Calculated properties

[PET-MAD-S 1.6+D3(BJ) (machine-learned potential)] tetragonal ruthenium sesquisilicide, -1.5% uniaxial deformation along [001]: volume = 13.5 Å3/atom; vs lab value: unstrained Ru2Si3 (P-4c2): volume 13.47 Å³/atom (diffraction)
[DFT (LDA)] Sr3V2O8 (R-3m), +2.4% uniaxial strain along [0001], other dimensions held: mean clamped-ion dielectric constant = 3.878, polarization-averaged long-wavelength refractive index = 1.969, Δn (ne − no) = 0.009
[MACE-MPA-0+D3(BJ) (machine-learned potential)] ordered WS0.5Se1.5 (Pmn21), biaxially strained by -2.25% in the (001) plane: volume = 19.4 Å3/atom
[optB88-vdW] YAl4BN6 (P3m1): calculated electronic band gap = 2.71 eV
[DFT-PBE] ZnSiN2 (zinc silicon nitride) (P3m1): electron effective mass = 0.22 m₀
[DFT-PBE] Co5Cu (P-3m1): calculated electronic band gap = 0.00 eV
[DFT-PBEsol] SrHfNi2Sb2 (R3m): unit-cell parameter a = 4.322 angstrom, lattice parameter c = 23.81 angstrom, mass per unit volume = 8.109 g/cm³, ⟨dNN⟩ = 2.592 angstrom, shortest Ni–neighbor distance in the first coordination shell = 2.379 angstrom, longest Ni–neighbour distance in the first coordination sphere = 2.660 angstrom
[DFT-PBE] Zn3Ga (Immm), -1% biaxial strain in the (001) plane: calculated electronic band gap = 0.00 eV
[DFT-PBE] BP (boron phosphide) (R-3m): G_VRH = 158.0 GPa, polycrystalline Young's modulus (Hill) = 356.4 GPa, single-crystal elastic constant C11 = 393.2 GPa, single-crystal elastic constant C12 = 60.12 GPa, single-crystal elastic constant C13 = 33.44 GPa; vs lab value: BP (F-43m): shear modulus 136 GPa, Young's modulus 324 GPa
[DFT-PBEsol] KNbO3 (Pm-3m): volume = 12.6 Å3/atom; vs lab value: KNbO3 (P4mm): volume 12.98 Å³/atom (diffraction)
[revTPSS] Co3NiSi4 (R3) (remark: doubtful: it includes the strain energy of another functional's geometry): ΔEf = -0.70 eV per atom
[DFT-PBEsol] SnTiO3 (Amm2): unit-cell parameter a = 3.836 angstrom, unit-cell edge length b = 5.601 angstrom, lattice parameter c = 5.782 angstrom, mass per unit volume = 5.737 g/cm³, ⟨dNN⟩ = 1.926 angstrom, shortest Sn–neighbor distance in the first coordination shell = 2.194 angstrom